DD-RSH-CAM run on MgSnGe2O6 (space group R3) finished: calculated widest DOS gap near the Fermi level EF = 5.737 eV, calculated energy gap between occupied and unoccupied states = 5.737 eV
HSE06 hybrid DFT run on Mg₃Hg₂ZnTe₆ (space group P3m1, no. 156) finished: calculated widest DOS gap near the Fermi level EF = 1.002 eV, calculated energy gap between occupied and unoccupied states = 1.002 eV
GW (G0W0@r2SCAN) run on alpha-quartz GeO2 (space group P3121) finished: calculated widest DOS gap near the Fermi level EF = 6.447 eV, calculated energy gap between occupied and unoccupied states = 6.447 eV [experiment: band gap = 6.6 eV (hexagonal, quartz type)]
rVV10 run on CrPSe₄ (space group P1̄, no. 2), neutral Se vacancy (V_Se) (site 2 of 4), 36 atoms per supercell finished: calculated widest DOS gap near the Fermi level EF = 0.381 eV, calculated energy gap between occupied and unoccupied states = 0.381 eV
LC-ωPBE run on SrPdF₆ (space group R3̄, no. 148), neutral Pd self-interstitial (Pdᵢ), 32 atoms per supercell (remark: doubtful: a hybrid seldom loses a moment, so this one has probably kept a false state from its start) finished: calculated widest DOS gap near the Fermi level EF = 7.450 eV, calculated energy gap between occupied and unoccupied states = 7.450 eV, net magnetic moment of the simulation cell (spin only) = 0.000 μ_B, maximum site-projected spin moment = 0.758 μ_B
r2SCAN+rVV10 run on ordered Hg₀.₅Zn₀.₅Te (space group P3m1, no. 156) finished: calculated widest DOS gap near the Fermi level EF = 0.254 eV, calculated energy gap between occupied and unoccupied states = 0.254 eV
r2SCAN meta-GGA run on SrZrO3 (space group Pnma), Ca substituting for Sr, 1 in 8 finished: calculated widest DOS gap near the Fermi level EF = 4.324 eV, calculated energy gap between occupied and unoccupied states = 4.324 eV
DFT (PBEsol) run on LaLuO₃ (space group Pnma, no. 62), Sr dopant on a La site (Sr_La), site fraction 1/8 finished: calculated widest DOS gap near the Fermi level EF = 4.155 eV, calculated energy gap between occupied and unoccupied states = 0.000 eV [experiment: undoped LaLuO3 (perovskite, Pnma): optical gap = 5.6 eV]
DFT (PBEsol) run on InAl₂NP₂ (space group Imm2, no. 44), Cd dopant on an In site (Cd_In), site fraction 1/5 finished: calculated widest DOS gap near the Fermi level EF = 0.839 eV, calculated energy gap between occupied and unoccupied states = 0.000 eV
HSE06 hybrid DFT run on FrNa₂P (space group Pmmn, no. 59), neutral Na self-interstitial (Naᵢ), 32 atoms per supercell finished: calculated widest DOS gap near the Fermi level EF = 0.284 eV, calculated energy gap between occupied and unoccupied states = 0.000 eV
r2SCANh run on CsIrS₂ (space group P6₃/mmc, no. 194), As dopant on a S site (As_S), site fraction 1/16 (remark: doubtful: the cells may be in different spin or electronic states, so their differences needn't come from the stated change) finished: calculated widest DOS gap near the Fermi level EF = 1.227 eV, calculated energy gap between occupied and unoccupied states = 0.000 eV, net magnetic moment of the simulation cell (spin only) = 0.500 μ_B, maximum site-projected spin moment = 0.087 μ_B
DFT (PBEsol) run on Zn5SSe3Te (space group Cm), neutral Te-on-Se antisite (site 2 of 3), 30-atom cell finished: calculated widest DOS gap near the Fermi level EF = 0.417 eV, calculated energy gap between occupied and unoccupied states = 0.417 eV
HSE06 hybrid DFT run on BaHgSnS4 (space group Ama2), Cs substituting for Ba, 1 in 4 finished: calculated widest DOS gap near the Fermi level EF = 2.842 eV [experiment: undoped BaHgSnS4 (Ama2): band gap = 2.77 eV (powder)]
HSE06 hybrid DFT run on Sn3O4 (space group P21/c), Tl substituting for Sn (3-fold site), 1 in 12 finished: calculated widest DOS gap near the Fermi level EF = 2.006 eV, calculated energy gap between occupied and unoccupied states = 0.000 eV [experiment: Sn3O4 (P21/c): band gap = 2.46 eV (powder, nanostructure, UV-vis diffuse reflectance)]
r2SCAN+D4 run on CsNa₂H₂F (space group Immm, no. 71), neutral F vacancy (V_F), 30 atoms per supercell finished: calculated widest DOS gap near the Fermi level EF = 1.758 eV, calculated energy gap between occupied and unoccupied states = 0.769 eV
DSH run on Mg2Cd3HgTe6 (space group P3m1) finished: calculated widest DOS gap near the Fermi level EF = 1.642 eV, calculated energy gap between occupied and unoccupied states = 1.642 eV
HSE06 hybrid DFT run on In2Ga2PAs3 (space group Pm) finished: calculated widest DOS gap near the Fermi level EF = 0.876 eV, calculated energy gap between occupied and unoccupied states = 0.876 eV
HSE06 hybrid DFT run on Cd₂ZnSSe₂ (space group Pm, no. 6), neutral Cd vacancy (V_Cd) (site 2 of 4), 48 atoms per supercell (remark: doubtful: the k-mesh, or the interpolation on it, may be too coarse) finished: calculated widest DOS gap near the Fermi level EF = 1.331 eV, net magnetic moment of the simulation cell (spin only) = 2 μ_B, maximum site-projected spin moment = 0.299 μ_B
r2SCAN meta-GGA run on Li2AgTlCl6 (space group R3) finished: calculated widest DOS gap near the Fermi level EF = 3.088 eV, calculated energy gap between occupied and unoccupied states = 1.357 eV
DD-r2SCANH run on Cs2TaOCl5 (space group I4mm), neutral Cl vacancy (site 2 of 2), 36-atom cell finished: calculated widest DOS gap near the Fermi level EF = 3.530 eV, net magnetic moment of the simulation cell (spin only) = 1 μ_B, maximum site-projected spin moment = 0.759 μ_B
LC-ωPBE run on Rb3PtH5 (space group P4/mbm), neutral H vacancy (6-fold site), 36-atom cell (remark: doubtful) finished: calculated widest DOS gap near the Fermi level EF = 5.025 eV
vdW-DF run on alpha-SrGeP₂O₈, neutral H interstitial (Hᵢ), 48 atoms per supercell finished: calculated widest DOS gap near the Fermi level EF = 2.515 eV, calculated energy gap between occupied and unoccupied states = 0.501 eV
HSE06 hybrid DFT run on Hg₂Ge₂P₃As (space group C2, no. 5) finished: calculated widest DOS gap near the Fermi level EF = 0.551 eV, calculated energy gap between occupied and unoccupied states = 0.551 eV
HSE06 hybrid DFT run on Na₂AgAsS₄ (space group I4̄, no. 82), neutral S on the Ag site (S_Ag), 32 atoms per supercell (remark: doubtful) finished: calculated widest DOS gap near the Fermi level EF = 0.982 eV